1. GaTaC2 (P6_3mc, #186): PET-OMat-S (machine-learned potential) Voigt–Reuss–Hill shear modulus 59.39 GPa, isotropic Young's modulus in the Voigt–Reuss–Hill (VRH) scheme 157.6 GPa, elastic constant C11 285.9 GPa, elastic constant C12 139.8 GPa, elastic constant C13 112.8 GPa, elastic constant C33 154.2 GPa
2. TaNb4CN4 (Amm2, #38): DFT-r2SCAN cell volume per atom 11.0 Å^3/atom
3. InGaO3 (P6_3/mmc, #194), (0001) biaxial strain, ε = +1.6%: PET-MAD-S 1.6 (machine-learned potential) cell volume per atom 11.7 Å^3/atom [observed: unstrained InGaO3 (P63/mmc): volume 11.42 Å³/atom (diffraction)]
4. LaFe5Sn (P6_3/mmc, #194): DFT-PBE maximum atom-resolved spin moment 2.500 μ_B